Sb2Se2Te (R-3m), sheet, 2 layers / LDA / computed band gap 0.36 eV
rock-salt lead telluride (#225), (001)-oriented surface, 9.7 Å thick film / rev-vdW-DF2 / electron affinity 3.91 eV; vs experimental value: PbTe (Fm-3m): electron affinity = 4.6 eV (photoemission)
Mg3CuO4 (Pm-3m), Ga substituting for Cu, 1 in 4 / vdW-DF-C09 (remark: doubtful: it includes the strain energy of another functional's geometry) / substitution energy -2.41 eV
Ti3O (#163), B_i[0], titanium-rich, 48 atoms/cell / r²SCAN+rVV10 / formation energy -0.70 eV
GaAl2N3 (#156), V_Al[0] (site 4 of 4), calculated in a cell of 48 atoms / GGA-PBEsol / computed widest gap near the Fermi level 1.676 eV / computed gap between filled and empty levels 0.000 eV; vs experimental value: GaAl2N3 (alloy, P63mc): band gap = 4.87 eV (film, optical transmittance and reflectance)
BAl3P2As2 (#156) / HSE / computed widest gap near the Fermi level 1.468 eV / computed gap between filled and empty levels 1.468 eV
H2ZnO2 (#164), freestanding sheet, layer count 1 / revPBE+D3(BJ) / electron affinity 1.07 eV
3C-silicon carbide / PBE0 / computed band gap 2.97 eV; vs experimental value: band gap = 2.2 eV (3C, bulk)